Simulation summary

TaMn (Pm-3m) by DFT-r2SCAN → resistivity times mean free path 17.1 10⁻¹⁶ Ω m², resistivity times mean free path, along the best axis 17.1 10⁻¹⁶ Ω m², resistivity times mean free path, along the worst axis 17.1 10⁻¹⁶ Ω m², spin polarisation of the current, negative for the minority spin 0.00 %
Tl4GeS4 (Cc) by a photovoltaic cell's simulation (drift-diffusion, with HSE06's gap and AMSET on r2SCAN's bands) (remark: without piezoelectric scattering) → cell efficiency under the laser at 405 nm 50.0 %, fill factor under the laser at 405 nm 87 %, short-circuit current per watt under the laser at 405 nm 322 mA/W
Ba3Sc2O5Cl2 (I4/mmm) by DFT-r2SCAN → energy of formation -3.37 eV per atom
V2Ru3In (10-12) surface (P-3m1) by DFT-r2SCAN → surface energy 2.00 J/m²
Sr2AuN (001) surface (Cmcm) by DFT-r2SCAN → surface energy 0.51 J/m²
NbNiGe (Pnma) by DFT-r2SCAN → volume 14.1 Å³ per atom
Sb2TeSe2 (R3m) by r2SCAN+rVV10 → net moment 0.00 μB per atom
LiAgAl2Se4 (I-4) by DFT-r2SCAN → bulk modulus 48 GPa
Ti2Mn3Si (P63/mmc), (21-30) surface by DFT-r2SCAN → work function 3.77 eV
C2S4O6F4 (P21/c) by DFT-HSE06 → calculated band gap 4.60 eV
Y3Cu4Ge4 (Immm) by DFT-r2SCAN → volume 17.5 Å³ per atom
Sc3VO6 (R-3) by r2SCAN+U+rVV10 → calculated band gap 1.37 eV
rock-salt yttrium monoselenide by DFT-r2SCAN → volume 23.8 Å³ per atom [observed: volume 23.19 Å³/atom (diffraction)]
Cu2SnSe2S (Cc) by DFT-r2SCAN → volume 22.1 Å³ per atom
CsS4 (Pbcm) by diffusion Monte Carlo on cohesion (with LDA's fixed nodes, against r2SCAN+rVV10) → correction by diffusion Monte Carlo to the cohesive energy -0.23 eV per atom
Nb3Fe8Al (P3m1) by DFT-r2SCAN → density 7.73 g/cm³, energy above competing phases 7 meV/atom, cohesive energy 5.12 eV/atom, states at Fermi level 0.56 per eV per atom
Ti3GaC2 MAX phase by PBEsol+DMFT at 600 K with a fixed double counting → magnetic ions' share of the states at the poorer edge of the gap by DMFT, taken as 0 if there is no gap or a wide band sets it 0.00 %
tetragonal TmAgTe2 by r2SCAN0 (remark: 4f moments left out) → net moment 0.00 μB per atom
1T-Nb2CS2 (P-3m1) by vdW-DF3-opt2 → volume 15.8 Å³ per atom [observed: volume 15.82 Å³/atom (diffraction)]
ScSbTe3 (Pnma) by r2SCAN+rVV10 → volume 32.5 Å³ per atom
K3FeO3 (C2/m) by r2SCANh → calculated band gap 3.28 eV
phi-Mn3Al10 by DFT-r2SCAN → bulk modulus 103 GPa
Pd15PtCd4 (P4/mmm) by DFT-HSE06 → calculated band gap 0.00 eV
CaAu6Bi2 (P3m1) by DFT-r2SCAN → shear modulus 23 GPa, Young's modulus 65 GPa